First-principles data

At the r2SCAN+rVV10 level, the (110) facet of TlSe-type thallium indium telluride (remark: may be polar) shows a surface formation energy of 0.59 J m-2. Experimentally, Ca2Mn3O8 (C2/m) has an ordered moment of 2 μB (for Mn, 4 K, neutron powder diffraction). According to DFT-r2SCAN, monoclinic Ca2Mn3O8 in C2/m, monoclinic has a largest local moment of 2.51 Bohr magnetons, a spontaneous magnetization of 0.00 T and an energy by which FM order is favored over the best competing order of -11 meV per magnetic atom. At the DFT-PBEsol level, rhombohedral Ta2Al4C5 in R-3m, rhombohedral shows an area-averaged γ of the equilibrium crystal shape (ECS) of 1.488 J m-2, a percentage area of the main crystallographic form in the equilibrium habit of 62 %, a degree of flatness of the equilibrium particle shape of 1.43, an elongation of the equilibrium crystal shape of 1, a sphericity Ψ of the equilibrium particle shape of 0.83 and a formation energy ΔE_f for a 5 nm crystallite of -0.107 eV per atom. According to r2SCANh, In31SbO48 in R3 has a calculated bandgap of 1.05 eV. In experiments on HgSe (F-43m), the volume is 28.15 Å³/atom (diffraction). According to r2SCAN+rVV10, cinnabar-type mercuric selenide has an average volume per atom of 26.1 Å³/atom. At the DFT-r2SCAN level, the (110) facet of monoclinic Y3Ni19B10 in C2/m, monoclinic (no spin) shows a surface formation energy of 2.12 J m-2. At the r2SCAN+rVV10 level, orthorhombic BaEr2Se4 in Pnma, orthorhombic shows an E_f of -2.32 eV per atom. According to r2SCAN+rVV10, Sr2Bi2S5 in Pnma has an average volume per atom of 25.9 Å³/atom. According to DFT-HSE06, Zn2Mo3O8 in P63mc has a total magnetic moment per atom of 0.00 Bohr magnetons per atom. According to DFT-r2SCAN, monoclinic ZnGeAsP in Cc, monoclinic has a bulk elastic modulus of 77 GPa. According to r2SCAN+rVV10, layered perovskite Ca3Ti2O7 has a bulk elastic modulus of 164 GPa. Measurements on Co2SiO4 (olivine, Pnma) find a shear modulus of 62 GPa (single crystal, 298 K, Hill average of single-crystal constants, resonance). At the r2SCAN+U level, orthorhombic cobalt(II) orthosilicate in Imma, orthorhombic shows a shear modulus G of 83 GPa and a Young's modulus of 218 GPa. According to r2SCAN+rVV10, the V_{Al} (q = 0) defect in orthorhombic ordered Ga0.2Al0.8Sb in Imm2, orthorhombic has a vacancy-induced Δμ_tot of 0.00 Bohr magnetons. Experimentally, WSi2 (I4/mmm) has a formation enthalpy of -22 kcal/mol, or -0.318 eV/atom (C11 tetragonal). At the DFT-PBEsol level, alpha-tungsten silicide shows an E_f of -0.45 eV per atom. According to DFT-r2SCAN, fergusonite LaNbO4 in C2/c has a shear modulus G of 39 GPa and a Young's modulus of 104 GPa. According to DFT-r2SCAN, monoclinic NiAuBi3 in P21/m, monoclinic has a total magnetic moment per atom of 0.00 Bohr magnetons per atom. According to DFT-HSE06, monoclinic Ga4SnO8 in C2/m, monoclinic has an electron complexity factor (HSE06) of 1, a HSE06 electron effective mass along the lightest direction of 0.27 m₀, a HSE06 electron effective mass along the heaviest direction of 0.32 m₀, a minimum vertical separation between the two lowest conduction bands near the CBM (HSE06) of 2.95 eV, an assured n-type complexity factor calculated with the HSE06 hybrid functional of 1 and an assured electron DOS mass m_de calculated with the HSE06 hybrid functional of 0.29 m₀. At the r2SCAN+rVV10 level, orthorhombic BaCuScS3 in Cmcm, orthorhombic shows an average volume per atom of 21.1 Å³/atom. At the DFT-r2SCAN level, the (0001) facet of rhombohedral Ta2Cr2C3 in R-3m, rhombohedral (remark: on (0001), next to Cr) shows a H2O dissociation barrier relative to the adsorbed molecule at the r2SCAN level of 0.29 eV, a r²SCAN transition state energy for dissociative chemisorption of H2O of -0.074 eV and a H2O dissociated-state energy with the fragments next to each other (r2SCAN meta-GGA) of -2.64 eV. According to DFT-r2SCAN, orthorhombic Hf7Cu10 in Cmce, orthorhombic has a total magnetic moment per atom of 0.00 Bohr magnetons per atom. According to DFT-r2SCAN, an isolated Rh impurity in hexagonal tricobalt nitride has a dilute heat of solution of Rh of 0.28 eV, a Rh solution enthalpy at saturation of 0.35 eV and a ΔV_rel(Rh) of 4.5 Å³. At the DFT (LDA) level, rhombohedral Li2Mg2Cu in R-3m, rhombohedral shows a bulk elastic modulus of 43 GPa. At the r2SCAN+rVV10 level, Ti3Sn7O20 in Cmmm shows an E_f of -2.35 eV per atom. At the DFT-r2SCAN level, MgPtAl2 in Cmcm shows a bulk elastic modulus of 106 GPa.